First-principles data

Si4Ge3Sn [Pm] by PBEsol → V/N 22.5 A^3/atom
tetragonal PdPb₂ [I4/mcm, no. 140], at 2 GPa by MACE-MPA-0 (machine-learned potential) → V/N 23.6 A^3/atom; vs lab value: PdPb2 (I4/mcm) at ambient pressure: volume 22.95 Å³/atom (diffraction)
rhombohedral SbFeO₃ [R3c, no. 161] by PBE+U → V/N 13.4 A^3/atom
trigonal WMo₂S₆ [P3m1, no. 156] by PBE+D3(BJ) → V/N 17.2 A^3/atom
trigonal ordered W₀.₇₅Mo₀.₂₅S₀.₂₅Se₁.₇₅ [P3m1, no. 156], +2% biaxial strain in the (0001) plane by LDA → V/N 19.7 A^3/atom
rhombohedral MgNiO₂ [R3̄m, no. 166], -2.4% biaxial strain in the (0001) plane by rigid-ion Morse (force field) → V/N 9.1 A^3/atom
BiNbO4 [P-4m2] by PBE → V/N 12.9 A^3/atom; vs lab value: BiNbO4 (P-1): volume 13.55 Å³/atom (diffraction)
monoclinic ordered In₀.₅Ga₀.₂₅Al₀.₂₅P₀.₅As₀.₅ [Pm, no. 6], +2.4% biaxial strain in the (010) plane by SevenNet-0 (machine-learned potential) → V/N 25.5 A^3/atom
tetragonal CoNi₃Sn₈ [P4/mmm, no. 123] by SevenNet-l3i5 (machine-learned potential) → V/N 20.8 A^3/atom
tetragonal ordered SnS₀.₅Te₀.₅ [P4/mmm, no. 123], at 2 GPa by RPBE → V/N 29.0 A^3/atom
trigonal PdAl₂Sn₂ [P3̄m1, no. 164] by LDA → V/N 20.5 A^3/atom
trigonal ordered SbTe₀.₅Se₀.₅ [P3m1, no. 156] by rVV10 → V/N 31.4 A^3/atom